First-principles data

Sn3Ge12C in No. 156 / MACE-MPA-0 (machine-learned potential) (remark: without LO-TO splitting) / highest zone-center phonon frequency 446 cm⁻¹
Ti8CoPd3 in No. 123 / PBEsol / volume 15.1 Å³ per atom
Mn3Fe2Co in No. 8 / MACE-MPA-0 (machine-learned potential) / shear modulus (Hill average) 66.66 GPa / Young's modulus (Hill average) 157.1 GPa / Poisson's ratio (Hill average) 0.178 / longitudinal speed of sound in a polycrystal 4.569 km/s / transverse speed of sound in a polycrystal 2.858 km/s / elastic Debye temperature 416.7 K
G-phase MnAl12 / vdW-DF / density of states within about 0.4 eV of the Fermi level 0.290 states/eV per atom
Ba2AuSe2Br in R-3m / r2SCAN / formation energy -1.72 eV per atom
Ca2CrO4 in No. 139, +4.5% shear strain between [110] and [001] / optPBE-vdW / net magnetic moment 0.28 μB per atom
Mn3Se4 in P63/m, spins ferromagnetic / r2SCAN / formation energy -0.76 eV per atom
ordered TiSi1.25Ge0.75 in No. 8, on the lattice of Zr4Si5Ge3 / HSE06 / computed band gap 0.00 eV
ordered Ga1.5Al1.5N2P in No. 156 / LDA / computed band gap 0.00 eV
NbVS2Se2 in P-3m1, spins alternating (0001) planes / rVV10+SOC / density of states within about 0.4 eV of the Fermi level 0.625 states/eV per atom / largest spin moment on one atom 0.788 μB / largest orbital moment on one atom, in size 0.010 μB / energy relative to the ferromagnetic start -3.86 meV per V atom
Ca2NiO4 in I4/mmm, spins alternating (001) planes / PBEsol / volume 11.2 Å³ per atom
Ta2V3Rh in R-3m / PBEsol / bulk modulus 233 GPa
rock-salt zirconium nitride in No. 225 / MS2 / volume 12.0 Å³ per atom [measured: volume 11.99 Å³/atom (diffraction)]
GdAl2 in No. 227 / PBEsol / lattice constant a 7.832 Å / density 5.841 g/cm³ / mean distance to the nearest neighbour 2.928 Å [measured: a = 7.906 Å (Cu2Mg type), density 5.689 g/cm³ (X-ray density)]
Mg2FeO4 in No. 65, spins up-up-down / WC / density of states within about 0.4 eV of the Fermi level 0.443 states/eV per atom / spin polarisation near the Fermi level -32.92 % / largest spin moment on one atom 1.702 μB / energy relative to the parallel start -2.961 meV per Fe atom
davemaoite (calcium metasilicate) in No. 221 / LDA / mean electron effective mass 0.42 electron masses
vanadyl arsenate in No. 129 / SevenNet-0+D3(BJ) (machine-learned potential) / shear modulus (Hill average) 23.09 GPa / Young's modulus (Hill average) 58.24 GPa / elastic constant C11 188.8 GPa / elastic constant C12 59.56 GPa / elastic constant C13 15.86 GPa / elastic constant C33 17.11 GPa
C15 NbCr2 / LDA / density of states within about 0.2 eV of the Fermi level 1.194 states/eV per atom
WFe3Ni4 in No. 139, at 8 GPa / PBEsol / lattice constant a 3.456 Å / lattice constant c 14.42 Å / density 11.30 g/cm³ / mean distance to the nearest neighbour 2.444 Å / shortest distance from W to its first shell of neighbours 2.444 Å / longest distance from W to its first shell of neighbours 2.528 Å
C4H6Se4 in No. 14 / HSE06+D3(BJ) / density of states within about 0.4 eV of the Fermi level 0.095 states/eV per atom
HfPd7 in No. 225, at 1.5 GPa / OFR2 / density of states within about 0.2 eV of the Fermi level 0.885 states/eV per atom
HfTi2Si3 in No. 2 / HSE12s+SOC / computed band gap 0.00 eV
CuGaS2 in F-43m / r2SCAN / computed band gap 0.00 eV [measured: CuGaS2 (I-42d): band gap 2.33 eV]
Cu3SbTe4 in No. 121, +2% biaxial strain in the (001) plane / r2SCAN / lattice constant a 6.199 Å / lattice constant c 11.79 Å / density 6.033 g/cm³ / mean distance to the nearest neighbour 2.611 Å / shortest distance from Sb to its first shell of neighbours 2.855 Å / longest distance from Sb to its first shell of neighbours 2.855 Å